Computed values

| crystal | symmetry | case | functional | result | measured |
|---|---|---|---|---|---|
| hexagonal Na3Sb | P6_3/mmc | - | DFT-PBE | orientationally averaged effective hole mass (harmonic average) 0.165 m_0 | - |
| zinc-blende ZnSe | F-43m | -1% biaxial strain in the (001) plane | DFT-r2SCAN | E_strain 1.419 meV atom⁻¹; direction-averaged in-plane stress σip (positive for tension) -0.858 GPa | - |
| rock-salt CsBr | - | - | DFT-PBEsol | bulk modulus 13 GPa | CsBr (CsCl structure, Pm-3m): bulk modulus 15.9 GPa (298 K, adiabatic) |
| Heusler TiCu2Al | - | - | DFT-PBEsol | mean atomic volume 13.2 Å³/atom | volume 13.66 Å³/atom (diffraction) |
| wurtzite CdSe | P6_3mc | under biaxial strain of -2% in the (0001) plane | PBE+D3(BJ) | conduction-band effective mass 0.06 m_0 | unstrained CdSe (P63mc): electron mass 0.13 m_e (mean value) |
| tetragonal PbTiO3 | P4mm | - | DFT-PBEsol | mean atomic volume 12.5 Å³/atom | volume 12.67 Å³/atom (158 K, diffraction) |
| B2 TiOs | Pm-3m | - | revPBE | DOS within ~0.2 eV of EF 0.211 states/eV per atom; direction-averaged Drude plasma frequency 4.600 eV; (ρλ)_avg over directions 18.46 10⁻¹⁶ Ω m² | - |
| NaHg2 | P6/mmm | - | DFT-PBEsol | elastic Debye temperature θD 134.4 K | - |
| 4H-Ag | P63/mmc | -1.5% biaxial strain in the (0001) plane | DFT-PBEsol | phonon contribution to the basal-plane electrical resistivity at room temperature 1.662 μΩ-cm; phonon-limited resistivity along the c axis at room temperature 1.755 μΩ-cm; electron-phonon coupling parameter 0.124; 300 K electron mean free path 51.34 nm | unstrained Ag (Fm-3m): electron–phonon coupling constant 0.13 (recommended thermodynamic lambda); unstrained Ag (fcc, Fm-3m): resistivity 1.6 μΩ cm (293 K), resistivity 1.63 μΩ cm |
| rhombohedral InBPSb | R3m | under biaxial strain of +1.5% in the (0001) plane | PET-OMat-S (machine-learned potential) | mean atomic volume 22.8 Å³/atom | - |
| YAlN2 | P3m1 | at 1.5 GPa | HSE06@PBE | computed electronic band gap 2.92 eV | - |
| orthorhombic NaMg2 | Cmcm | - | DFT-PBEsol | mean atomic volume 25.5 Å³/atom | - |
| tetragonal BaNi2P2 | I4/mmm | - | DFT-r2SCAN | DOS within ~0.2 eV of EF 0.678 states/eV per atom; direction-averaged Drude plasma frequency 4.968 eV; ħω_p,ab 5.645 eV; intraband plasma frequency ωp (E ∥ c) 3.214 eV; (ρλ)_avg over directions 10.62 10⁻¹⁶ Ω m²; ab-plane ρ × λ 8.258 10⁻¹⁶ Ω m² | - |
| cubic ordered Zr0.75Ti0.25N | Pm-3m | - | DFT-PBEsol | bulk modulus 272 GPa | - |
| tetragonal NaMgAs | P4/nmm | - | DFT-PBEsol | mean atomic volume 22.7 Å³/atom | volume 23.18 Å³/atom (diffraction) |
| cubic CeO2 | - | under biaxial strain of +1% in the (001) plane | LAK | mean atomic volume 14.0 Å³/atom | unstrained CeO2 (Fm-3m): volume 13.20 Å³/atom (diffraction) |